| Crystal | Space group | Case | Functional | Remark | Result | measured |
|---|---|---|---|---|---|---|
| Ba3SnTi2O9 | P4/mmm | +1% biaxial strain in the (100) plane, other dimensions held | DFT-PBEsol | - | computed band gap 1.65 eV | - |
| HfNbSeSTe2 | - | nanosheet, +4.8% uniaxial strain in its plane, at right angles to a shortest lattice vector | r2SCAN+SOC | - | work function 4.81 eV | - |
| HfGeO4 | Pc | - | MACE-MPA-0 (machine-learned potential) | - | volume 10.7 Å³/atom | HfGeO4 (I41/a): volume = 10.34 Å³/atom (diffraction) |
| ordered Mg0.5Zn0.5S0.5Se0.5 | R3m | - | rev-vdW-DF2 | - | formation energy -1.11 eV/atom | - |
| ordered LuSc0.5In0.5N2 | I-4m2 | - | DFT (LDA) | - | computed band gap 0.50 eV | - |
| cubic PbZrO3 | - | - | SevenNet-0 (machine-learned potential) | - | volume 14.9 Å³/atom | PbZrO3 (Pbam): volume = 14.27 Å³/atom (100 K, diffraction) |
| MnFe2NiGe2 | P3m1 | - | MACE-MPA-0 (machine-learned potential) | - | lowest optical phonon at the zone centre (negative if imaginary) 93.37 cm⁻¹ | - |
| Ge5Si9 | R3m | - | PET-MAD-S 1.6 (machine-learned potential) | - | shear modulus (Hill average) 49.75 GPa; Young's modulus (Hill average) 123.8 GPa; elastic constant C11 154.8 GPa; elastic constant C12 48.31 GPa; elastic constant C13 38.80 GPa; elastic constant C33 162.7 GPa | - |
| ordered In0.5GaAl0.5O3 | R3 | - | SevenNet-0 (machine-learned potential) | - | bulk modulus 185 GPa | - |
| CoPt2NiGe4 | Pm | +0.8% uniaxial strain along [100] | PET-OMat-S (machine-learned potential) | - | volume 15.2 Å³/atom | - |
| ordered W0.25Mo0.75S2 | P-6m2 | - | DFT (LDA) | - | electron effective mass 0.68 m_e | - |
| Pb3SSe2 | C2/m | +2.4% biaxial strain in the (001) plane | DFT-PBEsol | doubtful: it relaxed to a cell whose proportions differ from the given one's by over 8% | volume 28.1 Å³/atom | - |
| hcp Au | - | +1.6% biaxial strain in the (11-20) plane | DFT-r2SCAN | - | computed band gap 0.00 eV | unstrained Au (phase not stated): band gap = 0 eV (a metal, no gap) |
| ordered Mg0.5Zn0.5O | C2/m | - | DFT-r2SCAN | - | formation energy -2.26 eV/atom | - |
| Zr2SnPtSe8 | - | sheet | HSE06@PBE | - | ionization potential 5.81 eV | - |
| Zn3InAlO6 | R3m | at 10 GPa | DFT-PBEsol | - | lattice constant a 3.220 Å; lattice constant c 41.11 Å; density 5.857 g/cm³; mean distance to the nearest neighbour 1.936 Å | - |
| Na2CO3 | C2/m | +0.75% biaxial strain in the (001) plane | DFT-PBE | - | longest distance from O to its first shell of neighbours 1.303 Å; strain normal to the (001) plane -0.717 % | - |
| IrPt7Ge2Si6 | Pm | - | PET-OMat-S (machine-learned potential) | - | formation energy -0.62 eV/atom | - |
| SnPbSeTe | R3m | - | rVV10 | without LO-TO splitting | highest zone-center phonon 120 cm-1 | - |
| HfS2 | - | nanosheet | DFT-PBE | - | ionization potential 6.42 eV | - |
| Mg2ZnO3 | P-3m1 | +1.6% uniaxial strain along [1-100], other dimensions held | DFT-r2SCAN | - | electron effective mass 0.33 m_e | - |
| CaBaS2 | R-3m | - | DFT-PBEsol | - | volume 26.9 Å³/atom | - |
| MnCr2O4 | I41md | +3% biaxial strain in the (100) plane | rigid-ion Morse (force field) | doubtful | energy relative to the unstrained cell 16.93 meV/atom; mean in-plane stress, positive in tension 8.200 GPa | - |
| ScSbSe3 | - | nanosheet | optB86b-vdW | doubtful | electron affinity 5.26 eV | - |